compound	space group	system	method	remark	result	lab value
CaLi$_{2}$SiO$_{4}$	P3$_{1}$21, No. 152	-1.2% uniaxial deformation along [0001]	GGA-PBEsol	-	a-axis lattice constant 4.949 angstrom; cell length c 11.94 angstrom; crystallographic density D$_{x}$ 2.872 g/cm³; average nearest-neighbor distance ⟨d$_{NN}$⟩ 1.796 angstrom; d$_{min}$(Li–first shell) 1.875 angstrom; distance from Li to its farthest first-shell neighbor 1.972 angstrom	-
rock-salt YS	Fm-3m, No. 225	-	GGA-PBEsol	-	average DOS within approximately ±0.2 eV of the Fermi level 0.434 states/eV per atom; Fermi-surface average of v$_{F}$ 9.156 10⁵ m/s; G$_{H}$ 49.95 GPa; polycrystalline Young's modulus (Hill) 129.3 GPa; single-crystal elastic constant C11 264.2 GPa; single-crystal elastic constant C12 24.94 GPa	shear modulus = 48.9 GPa (from the elastic constants, on a single crystal), Young's modulus = 125.5 GPa (single crystal, isotropic average of ultrasonic single-crystal elastic constants), C11 = 250 GPa, C12 = 20 GPa
γ-CuI	F-43m, No. 216	at 4 GPa	GGA-PBE	-	a-axis lattice constant 5.915 angstrom; crystallographic density D$_{x}$ 6.113 g/cm³; average nearest-neighbor distance ⟨d$_{NN}$⟩ 2.561 angstrom; d$_{min}$(I–first shell) 2.561 angstrom; distance from I to its farthest first-shell neighbor 2.561 angstrom; relative volume variation -7.906 %	CuI (cF8, F-43m) at ambient pressure: a = 6.04 Å; CuI (marshite, F-43m) at ambient pressure: density = 5.68 g/cm³ (measured specific gravity)
LaSb$_{2}$CoO$_{6}$	R3, No. 146	at 7.5 GPa	GGA-PBEsol	-	average DOS within approximately ±0.2 eV of the Fermi level 0.588 states/eV per atom; DOS spin polarization near E$_{F}$ -41.27 %; largest local magnetic moment (spin contribution) 2.387 μB	-
TaMoC2	P4/mmm	-	r2SCAN meta-GGA	-	E$_{f}$ -0.31 eV atom⁻¹	-
Ni2PdIn3	Cmmm	at 12 GPa	PET-OMAD-S (machine-learned potential)	-	volume per atom 16.4 Å³ per atom	-
cinnabar-type HgO	-	-0.75% uniaxial deformation along [1-100]	PBEsol+D3(BJ)-ATM	-	strain energy 0.122 meV per atom; uniaxial stress (+ tensile, − compressive) -0.290 GPa	-
ZrHf$_{2}$O$_{6}$	P-3m1, No. 164	at 10 GPa	PBE+rVV10L	-	calculated E$_{gap}$ 3.68 eV	-
NiCoGeSi	P2$_{1}$, No. 4	(001) biaxial strain, ε = -2%	PET-MAD-S 1.6 (machine-learned potential)	-	strain energy 6.452 meV per atom; mean in-plane stress (negative in compression) -4.504 GPa	-
tetragonal YOCl	-	shear strain of +1.12% between the [001] and [100] directions	r2SCAN meta-GGA	-	min. optical phonon freq. at Γ (imag. as negative) 99.10 cm^-1; average electronic part of the relative permittivity 3.979; zero-frequency electronic refractive index (directional average) 1.995	-
L10 CoPt	P4/mmm	at 4.5 GPa	GGA-PBE	-	net magnetization 1.09 μB/atom	CoPt (P4/mmm) at ambient pressure: net moment = 1.2 μB/atom
GaInPAs	Cm, No. 8	(001) biaxial strain, ε = +3%	PET-OMat-S (machine-learned potential)	-	strain energy 14.38 meV per atom; mean in-plane stress (negative in compression) 2.972 GPa	-
Al$_{2}$NiRh	P4/mmm, No. 123	-	LDA (VWN)	-	average DOS within approximately ±0.2 eV of the Fermi level 0.437 states/eV per atom; Fermi-surface average of v$_{F}$ 4.541 10⁵ m/s	-
Mg$_{3}$BeS$_{3}$Se	R3m, No. 160	-	PET-OMAD-S (machine-learned potential)	without LO-TO splitting	top zone-centre optical mode 587 cm^-1	-
Al$_{4}$PAs$_{2}$Sb	Pmm2, No. 25	+1.6% uniaxial deformation along [100]	GGA-PBEsol	-	distance from Sb to its farthest first-shell neighbor 2.644 angstrom; mean ε$_{trans}$ -0.423 %	-
InSb$_{2}$AlN$_{4}$	P3m1, No. 156	-	MACE-MPA-0 (machine-learned potential)	-	E$_{f}$ 0.08 eV atom⁻¹	-
CoRu$_{7}$	P4/mmm, No. 123	+0.8% uniaxial deformation along [001]	r2SCAN meta-GGA	-	average DOS within approximately ±0.2 eV of the Fermi level 1.094 states/eV per atom; strain energy 0.959 meV per atom; uniaxial stress (+ tensile, − compressive) 2.933 GPa	-
Tb3Ni8B6	Fmmm	-	GGA-PBE	-	a-axis lattice constant 5.037 angstrom; b 8.646 angstrom; cell length c 17.52 angstrom	-
NiPtGe	P6$_{3}$/mmc, No. 194	at 10 GPa	GGA-PBEsol	-	a-axis lattice constant 4.037 angstrom; cell length c 5.385 angstrom; crystallographic density D$_{x}$ 14.27 g/cm³; average nearest-neighbor distance ⟨d$_{NN}$⟩ 2.451 angstrom; Ge-site bond length averaged over the 3 nearest neighbours 2.331 angstrom	-
Nb$_{2}$S$_{5}$	I4/mmm, No. 139	-	AM05	-	average DOS within approximately ±0.2 eV of the Fermi level 0.444 states/eV per atom	-
Ge4Se3S	Cmc21	-	DFT-LDA	-	electron effective mass 0.17 m₀	-
NbBiO$_{4}$	Cmmm, No. 65	-	GGA-PBEsol	without LO-TO splitting	top zone-centre optical mode 731 cm^-1	NbBiO4 (Pnna): highest zone-centre phonon = 894 cm⁻¹ (powder, Raman scattering at room temperature)
wurtzite HgS	-	-	GGA-PBE	doubtful	G$_{H}$ 14.81 GPa; polycrystalline Young's modulus (Hill) 40.45 GPa; single-crystal elastic constant C11 71.58 GPa; single-crystal elastic constant C12 44.40 GPa; single-crystal elastic constant C13 34.63 GPa; single-crystal elastic constant C33 81.72 GPa	-
ZnPtSi	F-43m, No. 216	using the PtCdSi cell parameters	optB88-vdW	-	average DOS within approximately ±0.2 eV of the Fermi level 0.489 states/eV per atom; Fermi-surface average of v$_{F}$ 8.251 10⁵ m/s	-